{"compound": "Ti3Co2Au3", "space_group": "P-62m", "method": "LAK", "calculated band gap [eV]": 0.0}
{"compound": "α-sodium carbonate", "system": "under biaxial strain of -1.5% in the (0001) plane", "method": "evGW@r²SCAN", "calculated smallest direct gap [eV]": 7.188}
{"compound": "Hf4Ru3Zn", "space_group": "P4/mmm", "method": "SevenNet-l3i5 (machine-learned potential)", "lowest optical phonon at the zone centre (negative if imaginary) [cm⁻¹]": 36.84}
{"compound": "CdZn2STe2", "space_group": "C222", "method": "HSE12", "calculated smallest direct gap [eV]": 1.099}
{"compound": "TiPt2Al5", "space_group": "I4/mmm", "system": "ε_[100] = -2.4%, uniaxial", "method": "PET-OMAD-S (machine-learned potential)", "volume [Å³/atom]": 15}
{"compound": "CrSCl (chromium sulfide chloride)", "space_group": "Pmmn", "system": "under biaxial strain of +0.5% in the (001) plane", "method": "rev-vdW-DF2", "largest spin moment on one atom [μB]": 2.889, "magnetocrystalline anisotropy (positive for an easy axis) [meV/atom]": -0.006, "magnetocrystalline anisotropy per volume (positive for an easy axis) [MJ/m³]": -0.049, "orbital moment of the most magnetic element [μB]": -0.022, "energy relative to the unstrained cell [meV/atom]": 0.370, "mean in-plane stress, positive in tension [GPa]": 0.736}
{"compound": "InGaN2", "space_group": "Pmc21", "method": "r2SCAN", "bulk modulus [GPa]": 164}
{"compound": "AlSb", "space_group": "Cmcm", "method": "LDA", "volume [Å³/atom]": 23, "measured": "AlSb (F-43m): volume 28.86 Å³/atom (diffraction)"}
{"compound": "AuIn2", "space_group": "Pnma", "system": "under biaxial strain of -2% in the (001) plane", "method": "PBEsol", "volume [Å³/atom]": 22, "measured": "unstrained AuIn2 (Fm-3m): volume 22.91 Å³/atom (diffraction)"}
{"compound": "monoclinic tungsten trioxide", "space_group": "P21/c", "method": "HSE06", "calculated band gap [eV]": 2.9, "measured": "band gap 2.6 eV"}
{"compound": "BaLaPSe", "space_group": "R3m", "method": "HSE06", "mean electron mass [m_e]": 0.35}
{"compound": "MgGa6Al", "space_group": "P4/mmm", "system": "pressurized to 2.5 GPa", "method": "r²SCAN+rVV10", "density of states within about 0.2 eV of the Fermi level [states/eV per atom]": 0.339}
{"compound": "YbHg2P2", "space_group": "P-3m1", "method": "MACE-MPA-0 (machine-learned potential)", "shear modulus (Hill average) [GPa]": 30.18, "Young's modulus (Hill average) [GPa]": 78.45, "elastic constant C11 [GPa]": 122.2, "elastic constant C12 [GPa]": 55.10, "elastic constant C13 [GPa]": 33.94, "elastic constant C33 [GPa]": 103.6}
{"compound": "KRb5Cu2Br4", "space_group": "C2/m", "system": "on the lattice of KRb5Au2Br4", "method": "HSE06", "calculated smallest direct gap [eV]": 2.573, "shear modulus (Hill average) [GPa]": 5.78, "Young's modulus (Hill average) [GPa]": 14.72, "Poisson's ratio (Hill average)": 0.272, "longitudinal speed of sound in a polycrystal [km/s]": 2.495, "transverse speed of sound in a polycrystal [km/s]": 1.396}
{"compound": "CdZnGeSe4", "space_group": "I-4", "system": "ε_biax = -4.5% in the (001) plane, all other strains zero", "method": "r²SCAN0", "calculated smallest direct gap [eV]": 2.865}
{"compound": "MnN2S2", "space_group": "P-3m1", "method": "HSE06", "largest spin moment on one atom [μB]": 3.434}